Simulation summary

Ga2S3 (R-3c) | PBE | calculated Eg 0.30 eV [measured: Ga2S3 (monoclinic, Cc): band gap 3.05 eV (single crystal, 300 K, thermoreflectance)]
ZnAl2S4, atomically thin sheet | PBE | calculated Eg 0.00 eV
LiGaAsCl (I212121) | rSCAN | calculated Eg 1.43 eV
Cs2In2Br3F3 (R3m) | PBE | calculated Eg 2.39 eV
I, sheet | PBE+D3 | calculated Eg 0.00 eV
ordered Ga0.5Al1.5BN3 (P3m1) | GW (G0W0@PBE) | calculated Eg 4.92 eV
SrTiO3 (P4mm) | r²SCAN | calculated Eg 2.27 eV [measured: SrTiO3 (Pm-3m): band gap 3.2 eV (bulk)]
ordered Ga0.2Al0.8Sb (Imm2), -1.5% equibiaxial strain in (010) | PBEsol | calculated Eg 0.84 eV [measured: Ga0.2Al0.8Sb (alloy, F-43m): band gap 1.49 eV (300 K, cast ingot, p-type 8.6e17 to 2.8e18 cm-3, optical)]
CaPbHfTiO6 (I-4) | LDA | calculated Eg 2.53 eV
WO2, atomically thin sheet | PBE0@PBE | calculated Eg 2.76 eV
Al2BiAs (P-4m2), using the Al2SbAs cell parameters | PBE | calculated Eg 0.19 eV
hexagonal InN | HSE06 | calculated Eg 0.54 eV [measured: band gap 0.7 eV (approximate)]
NaGeI3 (R3m) | GW (G0W0@PBE) | calculated Eg 1.79 eV
CdHg2S3 (C2) | PBE0@PBE | calculated Eg 2.72 eV
HfO2, sheet | PBEsol | calculated Eg 3.50 eV
ordered PbS0.25Se0.25Te0.5 (Pmm2), -1.6% equibiaxial strain in (001) | HSE06 | calculated Eg 0.79 eV
Ga4AlP5 (Cm), +2% biaxial strain in the (001) plane | r²SCAN | calculated Eg 1.68 eV
SiGe (Pmma), -2.4% biaxial strain in the (100) plane | PW91 | calculated Eg 0.16 eV [measured: Si0.5Ge0.5 (alloy, amorphous): optical gap 1.43 eV (film, hydrogenated a-Si,Ge:H, about 50 at.% Ge, magnetron sputtered, Tauc plot)]
GeSc2Se2Te2 (I-4m2) | SCAN | calculated Eg 0.36 eV
Hf2TiVO8 (P2/m), applied [001]–[010] shear of +3% | PBE (remark: doubtful: the gap is so narrow that the bands may be crossed or inverted) | calculated Eg 0.04 eV
RbGaTe2 (P63/mmc) | PBEsol | calculated Eg 0.00 eV
ordered MoSe0.5Te1.5 (P-6m2) | LDA | calculated Eg 0.33 eV
CdZn2Se3 (P3m1) | HSE06@PBE (remark: doubtful: differences from other cells or methods may come from unequal k-meshes, smearings or other settings) | calculated Eg 1.54 eV
ordered Ga0.5Al0.5Sb0.25As0.75 (Cm), +0.75% equibiaxial strain in (010) | HSE06@PBE | calculated Eg 1.06 eV